First-principles data

compound; space group; system; theory; remark; result; experimental value
ZrAuIn; P63/mmc; -; PET-OMAD-S (machine-learned potential); -; elastic-constant Debye temperature TD 197.5 K; -
carborundum; P3m1; +1.5% uniaxial strain along [11-20]; DFT-r2SCAN; -; "total energy per atom referenced to zero strain 3.507 meV per atom; tension-positive uniaxial stress 7.175 GPa"; -
BaMnGe; P4/nmm; -; SevenNet-l3i5 (machine-learned potential); "doubtful: it relaxed to a cell whose proportions differ from the given one's by over 8%; without LO-TO splitting"; ω_max(Γ) 237 cm^-1; -
NaBiTi2O6; Pmm2; -; TASK; doubtful; electron effective mass m* 1.63 m_e; -
V2MoN3; R32; on the lattice of Ta2MoN3; DFT-r2SCAN; -; "mean NN distance 2.191 Å; mean distance between the vanadium site and the 6 closest atoms 2.207 Å"; -
Pb2AlTaO6; Fm-3m; -; DFT-PBEsol; -; "direction-averaged optical dielectric constant 6.582; mean long-wavelength refractive index 2.566; extraordinary minus ordinary refractive index 0.000"; -
MgAl2Te4; R-3m; -; rev-vdW-DF2; -; bulk modulus K 28 GPa; -
SrPb3S4; Cmmm; -; DFT-r2SCAN; -; ΔEf -1.1 eV per atom; -
red copper oxide; Cmcm; -; r2SCAN+D4; -; atomic volume 13 Å^3/atom; Cu2O (Pn-3m): volume 12.97 Å³/atom (diffraction)
ZrSSe; P21/m; -; HSE06+D3; -; atomic volume 25 Å^3/atom; -
Al8AsN7; F-43m; -; PET-OMat-S (machine-learned potential); -; "shear modulus (VRH average) 93.98 GPa; polycrystalline Young's modulus (Hill) 235.8 GPa; second-order elastic constant C11 238.0 GPa; second-order elastic constant C12 121.4 GPa; second-order elastic constant C44 129.5 GPa; highest zone-center phonon frequency of the computed cell 656.6 cm^-1"; -
Sc2HfInC; P4/mmm; +0.5% uniaxial strain along [110]; DFT-HSE06; -; "N(E) within ~0.2 eV of EF 0.324 states/eV per atom; total energy per atom referenced to zero strain 0.318 meV per atom; tension-positive uniaxial stress 1.097 GPa"; -
cubic potassium metatantalate; -; +1.2% uniaxial strain along [001]; DFT-HSE06; -; calculated lowest direct bandgap 4.188 eV; unstrained KTaO3 (Pm-3m): smallest direct gap 4.35 eV (single crystal, spectroscopic ellipsometry)
Ta3MoCo2; Fmm2; -; DFT-HSE06; -; N(E) within ~0.2 eV of EF 0.604 states/eV per atom; -
Zn3Hg3Se2S4; Cm; -; DFT-PBEsol; -; "aggregate shear-wave velocity VS 1.841 km/s; elastic-constant Debye temperature TD 216.1 K"; -
Ca2Os2SiGeC; Cm; -; DFT-PBEsol; -; calculated Eg 0.0 eV; -